## GeS₂ in P3₁21, +1.5% isotropic strain within the (0001) plane
optB88-vdW results
remark: without LO-TO splitting
highest phonon wavenumber at q = 0 (without LO–TO splitting): 371 cm⁻¹

## HgP2 in P63/mmc
r2SCAN+D3(BJ) results
remark: without LO-TO splitting
highest phonon wavenumber at q = 0 (without LO–TO splitting): 541 cm⁻¹

## BaSrAgBi in F4̄3m, +1.5% isotropic strain within the (111) plane
PBEsol results
remark: without LO-TO splitting
highest phonon wavenumber at q = 0 (without LO–TO splitting): 100 cm⁻¹

## Cu₂Ga₂Se₃Te in C2
LDA results
remark: without LO-TO splitting
highest phonon wavenumber at q = 0 (without LO–TO splitting): 247 cm⁻¹

## CoIr₃Sb₄Te₄ in R3, +2.4% isotropic strain within the (0001) plane
HSE06 results
remark: without LO-TO splitting
highest phonon wavenumber at q = 0 (without LO–TO splitting): 234 cm⁻¹

## Rb₂SeO₂F₄ in I4/mmm
SevenNet-0 (machine-learned potential) results
remark: without LO-TO splitting
highest phonon wavenumber at q = 0 (without LO–TO splitting): 855 cm⁻¹

## rhombohedral beta-CuCNS
PBEsol results
remark: without LO-TO splitting
highest phonon wavenumber at q = 0 (without LO–TO splitting): 2162 cm⁻¹
measured: highest zone-centre phonon 2173 cm⁻¹ (3-layer polytype, powder, Raman)

## In₃GaBi₄ in P4̄m2
PBEsol results
remark: without LO-TO splitting
highest phonon wavenumber at q = 0 (without LO–TO splitting): 172 cm⁻¹

## Fr₂RhF₅ in P4/mmm, -2% isotropic strain within the (001) plane
PBEsol results
remark: without LO-TO splitting
highest phonon wavenumber at q = 0 (without LO–TO splitting): 506 cm⁻¹

## Y₆InAgZn₄ in I4/mmm
PBEsol results
remark: without LO-TO splitting
highest phonon wavenumber at q = 0 (without LO–TO splitting): 175 cm⁻¹

## MgAgPtZn in F4̄3m
PBEsol results
remark: without LO-TO splitting
highest phonon wavenumber at q = 0 (without LO–TO splitting): 279 cm⁻¹

## SbSeCl in P3m1
r2SCAN+D3(BJ) results
remark: without LO-TO splitting
highest phonon wavenumber at q = 0 (without LO–TO splitting): 227 cm⁻¹